Computed values

Calculations on potassium hydrosulfide in #63 with PBEsol yield a volume of 21.9 Å^3/atom.
Calculations on GaIn3PAs3 in #8 with PBEsol yield a volume of 26.0 Å^3/atom.
With MACE-MPA-0 (machine-learned potential), we obtain for GeSiO4 in Pc a volume of 16.3 Å^3/atom.
With PET-MAD-S 1.6 (machine-learned potential), we obtain for Pb2Sc in #11 a volume of 26.1 Å^3/atom.
Calculations on HfTa2N in P4/nmm with PBEsol yield a volume of 14.8 Å^3/atom.
With PBEsol, we obtain for Sn2VNb4 in #166 a volume of 17.9 Å^3/atom.
Calculations on Sn2InAg7 in #12 with PBEsol yield a volume of 18.5 Å^3/atom.
Calculations on Pd6Pt2AsP in #8 with N12 yield a volume of 15.3 Å^3/atom.
With rVV10, we obtain for Sn4VSe10 in #12 a volume of 25.8 Å^3/atom.
Calculations on FeRhCaAsP in #5 with SevenNet-l3i5 (machine-learned potential) yield a volume of 16.0 Å^3/atom.
Calculations on hafnon (hafnium silicate) with revTPSS yield a volume of 10.8 Å^3/atom. In the lab, HfSiO4 (I41/amd) shows a volume of 10.73 Å³/atom (diffraction).
With PET-OMAD-S (machine-learned potential), we obtain for Al4Ga4SeSTe10 in P1 a volume of 29.4 Å^3/atom.
Calculations on Sr2Cu in I4/mmm with PBEsol yield a volume of 33.1 Å^3/atom.
Calculations on Ag2BeSiTe4 in #42 with PET-OMat-S (machine-learned potential) yield a volume of 28.8 Å^3/atom.
With EAM (force field), we obtain for AlCuPtZr in #216 a volume of 16.8 Å^3/atom.
With PBEsol, we obtain for Os2SrO6 in #162 a volume of 13.9 Å^3/atom.